Na₄PtPd intermetallic (R3̄m, no. 166) / PBEsol / density ρ: 4.235 g/cm³ / mean NN distance: 2.907 Å / cell length a: 4.781 Å / lattice parameter c: 23.38 Å / average distance from the Na site to its first coordination shell: 3.112 Å
simple cubic tin / LDA (remark: doubtful) / density of states N(E) averaged over approximately EF ± 0.2 eV: 0.541 states/eV per atom / average electron speed at the Fermi level: 13.87 10⁵ m/s
scandium yttrium nitride Sc₂YN₃ (I4/mmm, no. 139), in the Sc₂InN₃ lattice / PET-MAD-S 1.6 (machine-learned potential) (remark: without LO-TO splitting) / maximum zone-center phonon frequency (no LO-TO splitting): 619 cm⁻¹
ZnPb3O4 (P4mm), +0.5% uniaxial strain along [100] / PBE+D3(BJ) / calculated minimum direct band gap: 1.759 eV
Ni₂MgSn intermetallic (Fm3̄m, no. 225) / PBE / volume per atom: 15 Å³ per atom; vs experiment: volume = 14.17 Å³/atom (diffraction)
SnPt₂Sb₂Te₆ (R3m, no. 160), -1% isotropic strain within the (0001) plane / rev-vdW-DF2 / volume per atom: 27 Å³ per atom
B2 MgGd / PBEsol (remark: doubtful) / density of states N(E) averaged over approximately EF ± 0.2 eV: 1.178 states/eV per atom / spin polarization near the Fermi level: -15.23 %
Sn₂HgSeTe₂ (P3̄m1, no. 164) / rSCAN / density of states N(E) averaged over approximately EF ± 0.2 eV: 0.279 states/eV per atom
ordered CdS₀.₅Se₀.₂₅Te₀.₂₅ (C2/m, no. 12) / PBEsol / volume per atom: 22 Å³ per atom
ordered Si₀.₅Ge₂.₅N₄ (Pm, no. 6), +1.2% isotropic strain within the (001) plane / LDA / CBM effective mass: 0.29 mₑ
TiW₂ intermetallic (Cmmm, no. 65), -1.5% isotropic strain within the (001) plane / PBE / cell length a: 3.125 Å / b lattice parameter: 13.27 Å / lattice parameter c: 4.598 Å / density ρ: 14.47 g/cm³ / mean NN distance: 2.672 Å / minimum first-shell coordination distance d_min of Ti: 2.660 Å
CaNi₅ intermetallic (P6/mmm, no. 191) / LAK (remark: doubtful: it includes the strain energy of another functional's geometry) / formation energy: 0.0 eV atom⁻¹
ZrSnS4, sheet, +2% uniaxial strain in its plane, at right angles to a shortest lattice vector, other dimensions held / MACE-MPA-0 (machine-learned potential) / lowest zone-centre optic mode frequency (negative when imaginary): 47.71 cm⁻¹
lutetium gallium telluride LuGa₃Te₄ (I422, no. 97) / PBE / calculated band gap: 0.0 eV
SiO₂ (silica) (Ama2, no. 40), -1% isotropic strain within the (100) plane / PBEsol (remark: doubtful) / hole effective mass (harmonic mean over directions): 4.330 mₑ
indium gallium aluminum nitride In₂Ga₃AlN₆ (Cm, no. 8), +1.5% isotropic strain within the (001) plane / SevenNet-l3i5 (machine-learned potential) / volume per atom: 13 Å³ per atom
ordered YSc₂.₅Ga₀.₅N₄ (P4/mmm, no. 123), +1% isotropic strain within the (001) plane / PBEsol / ΔE vs. the undeformed cell: 2.766 meV per atom / average in-plane stress (tensile positive): 3.670 GPa
SnSe (tin selenide), 2D sheet / PBE / cell length a: 4.286 Å / b lattice parameter: 4.389 Å / mean NN distance: 2.721 Å / vertical height h between the lowest and highest atoms: 2.753 Å / minimum first-shell coordination distance d_min of Sn: 2.721 Å / largest Sn–ligand distance in the first coordination shell: 3.236 Å
ordered Ge₀.₂Si₀.₈C (Cm, no. 8), +1.5% isotropic strain within the (100) plane / PBE / density of states N(E) averaged over approximately EF ± 0.2 eV: 0.092 states/eV per atom
cubic perovskite cesium lead chloride / PBE / Poisson's ratio νH in the Hill approximation: 0.312 / speed of sound (longitudinal, polycrystalline): 2.951 km/s / shear sound speed (polycrystalline): 1.542 km/s / Debye characteristic temperature from elastic data: 153.3 K; vs experiment: Poisson's ratio = 0.373 (cubic perovskite, single crystal, 323 K, isotropic Hill average from single-crystal elastic constants, ultrasonic pulse), longitudinal speed of sound = 2.594 km/s (cubic perovskite, 323 K, isotropic Hill average from single-crystal constants, pulse ultrasonic elastic constants), transverse speed of sound = 1.166 km/s (cubic perovskite, 323 K, isotropic Hill average from single-crystal constants, pulse ultrasonic elastic constants), Debye temperature = 119 K (cubic perovskite, 323 K, from elastic constants, from Hill average velocities, pulse ultrasonic elastic constants)
zincblende lithium bromide / PBE+D3 / B0: 23 GPa; vs experiment: LiBr (Fm-3m): bulk modulus = 24.3 GPa (piston volume)
magnesium tin zinc oxide MgSnZn₂O₄ (C2/m, no. 12), at a pressure of 8 GPa / PBE+D3(BJ) / calculated band gap: 0.7 eV
SrTiO₃ (strontium titanate) (Amm2, no. 38) / PBEsol (remark: without LO-TO splitting) / maximum zone-center phonon frequency (no LO-TO splitting): 544 cm⁻¹; vs experiment: SrTiO3 (cubic perovskite, Pm-3m): highest zone-centre phonon = 544 cm⁻¹ (single crystal, 300 K, infrared ellipsometry)
Si₂CGe (Cm, no. 8), +2% isotropic strain within the (010) plane / PBEsol / calculated band gap: 0.0 eV
zincblende Sn₀.₅Ge₀.₅ / PBEsol+D3(BJ) / calculated band gap: 0.0 eV
ordered Hf₀.₂₅Zr₀.₇₅O₂ (I4̄2m, no. 121), at a pressure of 12 GPa / rVV10 / hole effective mass (harmonic mean over directions): 1.066 mₑ
calcium tin oxide CaSn₃O₄, 2D sheet, +1% in-plane biaxial strain / PBEsol+D3(BJ) / ΔE vs. the undeformed cell: 1.422 meV per atom / average in-plane stress (tensile positive): 0.564 N/m
tantalum titanium silicide Ta₃TiSi₈ (C222, no. 21), uniaxial [010] strain of +2.4% / r2SCAN / cell length a: 8.299 Å / b lattice parameter: 8.824 Å / lattice parameter c: 4.749 Å / density ρ: 7.787 g/cm³ / mean NN distance: 2.565 Å / minimum first-shell coordination distance d_min of Si: 2.488 Å
cuprite (cuprous oxide), uniaxial [001] strain of +1.5% / PBE+D3(BJ) (remark: without LO-TO splitting) / maximum zone-center phonon frequency (no LO-TO splitting): 649 cm⁻¹; vs experiment: unstrained Cu2O (cuprite, Pn-3m): highest zone-centre phonon = 605 cm⁻¹ (single crystal, infrared reflectance with Kramers-Kronig transformation)
cadmium niobium vanadium oxide Cd₂NbVO₇ (Ima2, no. 46) / r2SCAN / max. atomic spin moment ms: 0.000 Bohr magnetons
cubic perovskite strontium stannate / PBE / formation energy: -2.2 eV atom⁻¹
LiMnF3 (Pm-3m) / PBEsol / density ρ: 2.888 g/cm³ / mean NN distance: 2.214 Å / cell length a: 4.089 Å / average nearest-neighbor distance at the 12-coordinate Li site: 2.891 Å